compound & space group & case & method & remark & result & measured \\
\hline
Bi₂Sr₃Te₆ & R3̄m & - & HSEsol & - & calculated band gap 0.97 eV & - \\
Pd₂USi₂ & I4/mmm & - & DFT-PBEsol & - & volume 16.4 Å³/atom & volume 17.67 Å³/atom (diffraction) \\
Pt₃PdSi₄ & P1̄ & [100] axis strained uniaxially by -4.5% & DFT-PBEsol & - & density of states within about 0.4 eV of the Fermi level 0.255 states/eV per atom; energy relative to the unstrained cell 20.87 meV/atom; uniaxial stress, positive in tension -10.21 GPa & - \\
Co₃Mn₈Nb & P3m1 & - & DFT-PBEsol & - & density of states within about 0.4 eV of the Fermi level 1.310 states/eV per atom; spin polarisation near the Fermi level 5.47 %; largest spin moment on one atom 1.329 μB & - \\
Fe₂TiGe & Fm3̄m & in the HfFe₂Ge lattice & DFT-PBEsol & doubtful & Poisson's ratio (Hill average) 0.225; longitudinal speed of sound in a polycrystal 6.086 km/s; transverse speed of sound in a polycrystal 3.625 km/s; elastic Debye temperature 510.1 K & - \\
Cr2MoCo5 & Cmmm & - & DFT-PBEsol & - & formation energy 0.05 eV/atom & - \\
Mo₂W₆V₃ & C2/m & - & DFT (r2SCAN) & - & volume 15.1 Å³/atom & - \\
MnBAsO & Pmc2₁ & at a pressure of 12 GPa & DFT (LDA) & - & largest spin moment on one atom 3.358 μB & - \\
scheelite-type lead tungstate & I4₁/a & +1% uniaxial deformation along [001], cell otherwise fixed & HSEsol & - & calculated band gap 4.49 eV & unstrained PbWO4 (scheelite, I41/a): band gap 3.9 eV \\
Cs2RbCuF6 & Fm-3m & - & MGGAC & - & magnetic moment 0.20 μB/atom & - \\
BaCuTeO6 & P-31c & - & DFT-PBEsol & - & density of states within about 0.4 eV of the Fermi level 0.483 states/eV per atom; energy relative to the P312 order -0.966 meV/atom & - \\
AlZn₂ & Immm & - & DFT (r2SCAN) & - & volume 15.1 Å³/atom & - \\